DFT results

Formula & Space group & System & Functional & Remark & Result & lab value \\
\hline
Pd3CuSr2P4 & P-4m2 & (001)-plane biaxial strain: -3% & GGA-PBEsol & doubtful & electronic density of states near the Fermi level (within about 0.2 eV) 0.307 states/eV per atom; energy difference ΔE with respect to the unstrained lattice 14.03 meV atom⁻¹ & - \\
Ag2W2NbAl3 & Pmm2 & at a pressure of 3 GPa & r2SCAN+D3(BJ) & - & electronic density of states near the Fermi level (within about 0.2 eV) 0.435 states/eV per atom & - \\
B20-type MnGe & - & uniaxially strained by -1.5% along [001] & HSE06 & - & electronic density of states near the Fermi level (within about 0.2 eV) 0.383 states/eV per atom; spin polarisation of the electronic states near the Fermi level -12.25 %; largest local magnetic moment (spin contribution) 3.058 Bohr magnetons & unstrained MnGe (B20 cubic, P213): ordered moment = 1.83 μB (for Mn, 10 K, neutron powder diffraction) \\
SnV2S5Te & P3m1 & +0.5% biaxial strain in the (0001) plane & r2SCAN+D3(BJ) & - & electronic density of states near the Fermi level (within about 0.2 eV) 0.136 states/eV per atom; spin polarisation of the electronic states near the Fermi level 84.11 %; largest local magnetic moment (spin contribution) 1.278 Bohr magnetons; energy difference ΔE with respect to the unstrained lattice 0.614 meV atom⁻¹; average in-plane stress (tensile positive) 0.966 GPa & - \\
Y2Co2CIn2 & C2/m & - & MGGAC & - & electronic density of states near the Fermi level (within about 0.2 eV) 0.566 states/eV per atom & - \\
NiCoIr2Cr2 & Pm & - & WC & - & electronic density of states near the Fermi level (within about 0.2 eV) 0.982 states/eV per atom & - \\
1T-TiSe2 & - & uniaxially strained by +0.75% along [11-20] & MGGAC & - & electronic density of states near the Fermi level (within about 0.2 eV) 0.130 states/eV per atom & - \\
NaCl-type GaTe & - & uniaxially strained by +0.75% along [001] & LDA & - & electronic density of states near the Fermi level (within about 0.2 eV) 0.380 states/eV per atom; average Fermi velocity 11.91 10⁵ m/s; energy difference ΔE with respect to the unstrained lattice 0.253 meV atom⁻¹; stress along the uniaxial loading direction (positive for tension) 0.523 GPa & - \\
PtNiCu3Al5 & P4mm & - & LDA & - & electronic density of states near the Fermi level (within about 0.2 eV) 0.228 states/eV per atom & - \\
NiIr2Mo3Si3 & P3m1 & - & BEEF-vdW & - & electronic density of states near the Fermi level (within about 0.2 eV) 0.594 states/eV per atom & - \\
Pd2Cr & Cmcm & - & GGA-PBEsol & not the ground state & electronic density of states near the Fermi level (within about 0.2 eV) 1.319 states/eV per atom; spin polarisation of the electronic states near the Fermi level 49.75 %; largest local magnetic moment (spin contribution) 2.621 Bohr magnetons & - \\
Pb4Sb2S & I4/mmm & - & r2SCAN+SOC & - & electronic density of states near the Fermi level (within about 0.2 eV) 0.290 states/eV per atom & - \\